How well do first-principles methods describe As4S4 (P21/c)?

Formation energy
- calculated, HSE06+D3: -0.107 eV/atom
- measured: -138.1 kJ/mol, or -0.1789 eV/atom (formation enthalpy, 298 K)

Volume
- calculated, HSE06+D3: 23.12 Å³/atom
- measured: 24.99 Å³/atom (293 K, diffraction)
- measured: 24.94 Å³/atom (293 K, diffraction)

Band gap
- calculated, HSE06+D3: 2.36 eV
- measured: 2.4 eV (α-realgar)
- measured: 2.5 eV (realgar)

Density
- calculated, HSE06+D3: 3.84 g/cm³
- measured: 3.59 g/cm³ (realgar, X-ray cell)
- measured: 3.6 g/cm³ (realgar)